1. MoLa₂O₆ [P2₁/c], vanadium-for-Mo substitution, on 1 of 4 sublattice sites: PBEsol0 theoretical widest gap in the density of states around E_F 2.519 eV, theoretical ε(lowest unoccupied) − ε(highest occupied) 1.696 eV, total spin moment m_s of the cell 1 Bohr magnetons, maximum local spin moment 0.305 Bohr magnetons [lab value: undoped MoLa2O6 (I-42m): band gap = 3.65 eV (powder, absorption edge from reflection spectrum)]
2. Al₅In₂As₅Sb₂ [Cm], Sn-for-In substitution (site 2 of 2), on 1 of 6 sublattice sites: r2SCAN+rVV10 theoretical widest gap in the density of states around E_F 0.555 eV, theoretical ε(lowest unoccupied) − ε(highest occupied) 0.000 eV